Computed values

With r²SCAN, we obtain for Sr2Au9Cd8 [R-3m] a cell volume per atom of 21.2 Å3/atom. With HSE, we obtain for Li2LuYO4 [P21] a cell volume per atom of 10.7 Å3/atom. With GGA-PBE, we obtain for cubic perovskite CsPbBr3 a cell volume per atom of 43.2 Å3/atom. When CsPbBr3 (Pm-3m) is measured, the volume is 40.45 Å³/atom (diffraction). Calculations on BaNi2Sn2 [P4/nmm] (ISPIN = 1) with r²SCAN yield a cell volume per atom of 22.2 Å3/atom. Calculations on MgVSi2O6 [R3] with r²SCAN+U yield a cell volume per atom of 9.0 Å3/atom. With r²SCAN, we obtain for ScNbAl4 [F-43m] a cell volume per atom of 16.7 Å3/atom. Calculations on Ca2Cr5O10 [P-1] with r²SCAN+U yield a cell volume per atom of 11.9 Å3/atom. With r²SCAN, we obtain for Li12Ba4La [Pmm2] a cell volume per atom of 33.4 Å3/atom. With rev-vdW-DF2, we obtain for RhTeI [P3m1] a cell volume per atom of 27.3 Å3/atom. Calculations on CaCd4O5 [I4/m] with r²SCAN yield a cell volume per atom of 13.2 Å3/atom. With r²SCAN+U+rVV10, we obtain for Rb2LiFeCl6 [P4/mbm] a cell volume per atom of 24.4 Å3/atom. Calculations on Zr3Pd [Pm-3n] with GGA-PBE yield a cell volume per atom of 20.6 Å3/atom. With GGA-PBE, we obtain for CsPtPS4 [I4/mcm] a cell volume per atom of 34.7 Å3/atom. Calculations on LaSI [P6_3mc] with r²SCAN+D4 yield a cell volume per atom of 35.4 Å3/atom. With r²SCAN+rVV10, we obtain for CsK2Ag3Bi2 [R-3m] a cell volume per atom of 32.8 Å3/atom. With r²SCAN, we obtain for cubic perovskite BaNbO3 [Pm-3m] a cell volume per atom of 13.8 Å3/atom. When BaNbO3 (Pm-3m) is measured, the volume is 13.18 Å³/atom (diffraction).